How well do first-principles methods describe Hf2PbC (P63/mmc)?

Thermal expansion at 300 K: calculated: r²SCAN, quasi-harmonic to first order 7.4 10⁻⁶/K; r2SCAN meta-GGA 7.7 10⁻⁶/K | experiment: 8.3 10⁻⁶/K (211 MAX phase, polycrystal, dilatometry)
Lattice constant a: calculated: r2SCAN meta-GGA 3.37 Å; GGA-PBE 3.379 Å | experiment: 3.358 Å (powder)
Lattice constant c: calculated: r2SCAN meta-GGA 14.59 Å; GGA-PBE 14.75 Å | experiment: 14.46 Å (MAX phase); 14.47 Å (powder)